LaPdGa<sub>2</sub> (Cmcm) | DFT-PBEsol | volume 20.7 Å³/atom
Hf2Al3 (Fdd2) | MACE-MPA-0 (machine-learned potential) | volume 18.1 Å³/atom
InCl (Fm-3m) | DFT (LDA) | volume 28.9 Å³/atom [experiment: InCl (P213): volume 29.56 Å³/atom (diffraction)]
MgCdSe2 (C2/m) | DFT-PBEsol | volume 21.4 Å³/atom
ZnAsP (I2<sub>1</sub>2<sub>1</sub>2<sub>1</sub>) | PET-OMAD-S (machine-learned potential) | volume 19.3 Å³/atom
Ta2V (P4/mmm) | DFT-r2SCAN | volume 16.5 Å³/atom
InHSe (P-1) | rev-vdW-DF2 | volume 25.3 Å³/atom
TiTaNbCo (F-43m) | DFT-PBEsol | volume 15.0 Å³/atom
Hf<sub>4</sub>Os<sub>2</sub>Al<sub>3</sub>In<sub>3</sub> (P-6m2), (1,1) superlattice | DFT-PBEsol | volume 18.0 Å³/atom
WV<sub>2</sub>Re<sub>2</sub>Al (Imm2), (1,1) superlattice | MACE-MPA-0 (machine-learned potential) | volume 14.9 Å³/atom
La<sub>2</sub>MgPb (Fm-3m) | DFT-PBEsol | volume 30.0 Å³/atom
Ni<sub>4</sub>CuAu (P-3m1), (2,2) superlattice | DFT-PBEsol | volume 11.9 Å³/atom